Simulation summary

We ran r2SCAN meta-GGA on BaV4C4 (Cmcm) and found that its mean atomic volume is 15 Å3/atom.
When Ag15GaAl16Se24S8 (P1) (spin-unpolarized) is calculated with r²SCANh, the mean atomic volume is 24 Å3/atom.
When LiZn6AlO8 (Pmn21) is calculated with r²SCAN+rVV10, the mean atomic volume is 11 Å3/atom.
We ran r2SCAN meta-GGA on Ir5Ge (C2/m) and found that its mean atomic volume is 14 Å3/atom.
When Ag8Ru8O27 (P1) is calculated with r2SCAN meta-GGA, the mean atomic volume is 12 Å3/atom.
We ran r²SCAN+rVV10 on KIrGe (P4/nmm) and found that its mean atomic volume is 24 Å3/atom.
We ran r2SCAN meta-GGA on pyrochlore Pb2Ir2O7 and found that its mean atomic volume is 12 Å3/atom.
When Sr9Bi2Te6 (P-31m) is calculated with r²SCAN+rVV10, the mean atomic volume is 40 Å3/atom.
When KYPt2 (P4/mmm) is calculated with r2SCAN meta-GGA, the mean atomic volume is 24 Å3/atom.
We ran HSE06 hybrid DFT on pyrochlore lutetium dititanate and found that its mean atomic volume is 11 Å3/atom.
When HfTe3 (P21/m) is calculated with r²SCAN+rVV10, the mean atomic volume is 29 Å3/atom.
When ditantalum carbide (P63mc) is calculated with r2SCAN meta-GGA, the mean atomic volume is 14 Å3/atom. Measurements on Ta2C (P-3m1) find a volume of 13.77 Å³/atom (293 K, diffraction).